CaLaTeSe [P4/mmm, No. 123], superlattice with 1/1 periodicity
functional: PET-OMAD-S (machine-learned potential)
bulk modulus B: 57 GPa

MoSi2-type Au2Al [I4/mmm]
functional: PET-OMat-S (machine-learned potential)
bulk modulus B: 126 GPa

FrZnAs [P-6m2]
functional: PET-MAD-S 1.6 (machine-learned potential)
bulk modulus B: 35 GPa

CdHgTe2 [P3m1, No. 156], superlattice with 1/1 periodicity
functional: DFT (r2SCAN)
bulk modulus B: 40 GPa

MgCu2SnSe2S2 [P2], 1 + 1 superlattice
functional: MACE-MPA-0 (machine-learned potential)
bulk modulus B: 55 GPa

YCoBi2 [P4/nmm, No. 129]
functional: MACE-MPA-0 (machine-learned potential)
bulk modulus B: 66 GPa

bct Sn [I4/mmm]
functional: WC
bulk modulus B: 51 GPa
experiment: bulk modulus = 56.65 GPa (body-centered tetragonal, high-pressure phase, extrapolated to zero pressure, diamond anvil XRD)

Ti2Ru3Bi2 [R3m, No. 160]
functional: MACE-MPA-0 (machine-learned potential)
bulk modulus B: 175 GPa

Bi2O3 [P-3m1, No. 164]
functional: SevenNet-0 (machine-learned potential)
bulk modulus B: 111 GPa
experiment: Bi2O3 (alpha, monoclinic, P21/c): bulk modulus = 85.4 GPa (powder, 300 K, high-pressure synchrotron XRD)

In2Ga2AsPSb2 [P2, No. 3], superlattice with 1/1 periodicity
functional: SevenNet-0 (machine-learned potential)
bulk modulus B: 44 GPa

WPtRhCo [Ama2], 1 + 1 superlattice
functional: SevenNet-0 (machine-learned potential)
bulk modulus B: 241 GPa

TaNbCrMoC2 [P3m1, No. 156], superlattice with 1/1 periodicity
functional: PET-OMat-S (machine-learned potential)
bulk modulus B: 228 GPa

ZrScCu2Si2 [P21/m, No. 11], superlattice with 1/1 periodicity
functional: PET-OMat-S (machine-learned potential)
bulk modulus B: 128 GPa

Pd2Pt2NiCu3 [P4mm, No. 99], superlattice with 1/1 periodicity
functional: DFT (PBEsol)
bulk modulus B: 210 GPa

AlAg [P-6m2, No. 187], superlattice with 1/1 periodicity
functional: PET-MAD-S 1.6 (machine-learned potential)
bulk modulus B: 92 GPa